## ordered Cd0.5Hg0.5S (space group No. 156), -2% axial strain in the [11-20] direction
DFT (PBEsol) results
unit-cell parameter a: 4.158 angstrom
lattice parameter c: 13.58 angstrom
density: 6.256 g/cc
mean nearest-neighbour distance: 2.530 angstrom
minimum distance from S to its nearest neighbors: 2.523 angstrom
largest S–ligand distance in the first coordination shell: 2.546 angstrom

## GeSi2 (space group I-4m2)
Tersoff (force field) results
atomic volume: 21 Å^3/atom

## Al3Sc4N7 (space group No. 166), -4.5% (0001) biaxial strain
DFT (r2SCAN) results
atomic volume: 9 Å^3/atom

## GeBi2Sb2Te7 (space group P-3m1), -1.5% uniaxial strain along [11-20]
DFT (LDA) results
total energy per atom referenced to zero strain: 1.364 meV atom⁻¹
tension-positive uniaxial stress: -0.958 GPa

## Ni7Pt (space group No. 12)
DFT (r2SCAN) results
remark: doubtful: it includes the strain energy of another functional's geometry
ΔEf: 0.0 eV per atom

## GaB2N3 (space group Cmcm)
TPSS results
theoretical Eg^dir: 2.687 eV

## Na2Tl (space group No. 191)
DFT (PBE) results
remark: doubtful
density of states within about 0.2 eV of the Fermi energy: 0.594 states/eV per atom
average Fermi velocity: 4.743 10⁵ m/s

## Ti3Se2O4 (space group No. 5), +1.5% (001) biaxial strain
PET-OMat-S (machine-learned potential) results
atomic volume: 26 Å^3/atom

## Co6WTi (space group No. 187)
PET-OMat-S (machine-learned potential) results
remark: without LO-TO splitting
maximum zone-center phonon frequency (no LO-TO splitting): 287 1/cm

## InScY6N8 (space group No. 166)
r²SCAN+rVV10 results
theoretical bandgap energy: 0.8 eV

## thiospinel MnSc2S4, +0.8% axial strain in the [001] direction
SevenNet-0 (machine-learned potential) results
atomic volume: 21 Å^3/atom
experiment: unstrained MnSc2S4 (Fd-3m): volume 21.30 Å³/atom (diffraction)

## ZnAg7 (space group Pmm2)
MACE-MPA-0 (machine-learned potential) results
frequency of the lowest Γ-point optical mode (negative values denote imaginary frequencies): 38.50 1/cm

## ScBN2 (space group No. 156)
MACE-MPA-0 (machine-learned potential) results
ΔEf: -0.8 eV per atom

## NiPdB2 (space group No. 31)
PET-OMat-S (machine-learned potential) results
B0: 201 GPa

## Hf2SnS6, sheet, on the lattice of Hf2TiS6
rev-vdW-DF2 results
electron affinity (EA): 5.5 eV

## WHfCGe (space group No. 160)
DFT (PBE) results
remark: doubtful: it includes the strain energy of another functional's geometry
ΔEf: -0.3 eV per atom

## TaP (space group No. 187)
DFT (PBE) results
density: 11.05 g/cc
mean nearest-neighbour distance: 2.541 angstrom
unit-cell parameter a: 3.321 angstrom
lattice parameter c: 3.336 angstrom
mean bond length between the Ta site and its 6 nearest neighbours: 2.541 angstrom
experiment: TaP (I41md): density 11.1 g/cm³

## Zr2SrBaO6 (space group No. 123)
LAK results
remark: doubtful: it includes the strain energy of another functional's geometry
ΔEf: -3.6 eV per atom

## HfZrO4 (space group Pc), -2% biaxial strain in the (100) plane
HSE06@PBE results
theoretical Eg^dir: 5.930 eV

## CsCl-type HgLu
DFT (PBEsol) results
density of states within about 0.2 eV of the Fermi energy: 0.717 states/eV per atom
average Fermi velocity: 4.981 10⁵ m/s
polarization-averaged intraband plasma energy: 5.146 eV
direction-averaged resistivity scaling figure of merit (ρ0λ): 11.91 10⁻¹⁶ Ω m²

## InGa5As5Sb (space group P3m1), -1.2% biaxial strain in the (0001) plane
DFT (r2SCAN) results
strain perpendicular to the (0001) plane: 0.471 %

## Heusler MnCo2Ti (space group No. 225)
DFT (r2SCAN) results
remark: doubtful
second-order elastic constant C12: 119.0 GPa
second-order elastic constant C44: 119.9 GPa
highest spin moment of any atom: 3.418 μ_B
Voigt-Reuss-Hill Poisson ratio ν_VRH: 0.257
longitudinal wave velocity of the polycrystalline aggregate: 6.326 km/s
isotropic aggregate VS: 3.620 km/s

## W2AlHgO8 (space group No. 15)
DFT (PBEsol) results
atomic volume: 11 Å^3/atom

## bcc W
DFT (PBEsol) results
B0: 327 GPa
experiment: bulk modulus 310 GPa (soft)

## Al2Sc5N7 (space group No. 166)
DFT (PBE) results
density: 4.193 g/cc
mean nearest-neighbour distance: 2.187 angstrom
unit-cell parameter a: 3.119 angstrom
lattice parameter c: 53.15 angstrom
mean bond length between the Al site and its 6 nearest neighbours: 2.127 angstrom

## α-CsCl, +0.5% (001) biaxial strain
DFT (PBE) results
direction-averaged optical dielectric constant: 2.726
experiment: unstrained CsCl (Pm-3m): electronic permittivity 2.6 (square of refractive index)

## Ge13C3 (space group No. 8)
PET-OMat-S (machine-learned potential) results
atomic volume: 19 Å^3/atom

## AgLiGeS3 (space group No. 4)
PET-MAD-S 1.6 (machine-learned potential) results
ΔEf: -0.7 eV per atom

## AlGa5P3As3 (space group No. 8), -1% axial strain in the [100] direction
DFT (PBEsol) results
theoretical Eg^dir: 1.018 eV

## ordered MoSe1.75S0.25, sheet
DFT (r2SCAN) results
remark: doubtful
VBM depth below vacuum: 5.5 eV

## high quartz (SiO2), -0.75% (10-10) biaxial strain
PBE+D3(BJ) results
theoretical Eg^dir: 5.828 eV
experiment: unstrained SiO2 (P42/mnm): optical gap 8.75 eV (single crystal, 290 K, optical absorption threshold)

## Nb3TaBi2Ge4Sb2 (space group No. 107)
DFT (PBE) results
remark: doubtful: it includes the strain energy of another functional's geometry
ΔEf: -0.2 eV per atom